First-principles data

Q: What does DFT (PBEsol) give for BaSrZr2O6 (space group Fmm2) (remark: doubtful: the cells may differ in a second way, such as a distortion that only some of them made, so their differences needn't come from the stated change)?
A: The mean atomic volume is 14.1 A^3/atom.

Task: estimate the LAK result for LiZn (space group Pm-3m).
Answer: mean atomic volume 14.6 A^3/atom
Experimentally, LiZn (Fd-3m) has a volume of 15.14 Å³/atom (diffraction).

Q: What does rev-vdW-DF2 give for Sc2Ge2Te5 (space group P-3m1)?
A: The mean atomic volume is 28.5 A^3/atom.

Q: What does PET-OMAD-S (machine-learned potential) give for GeZrN2 (space group P-6m2)?
A: The mean atomic volume is 12.2 A^3/atom.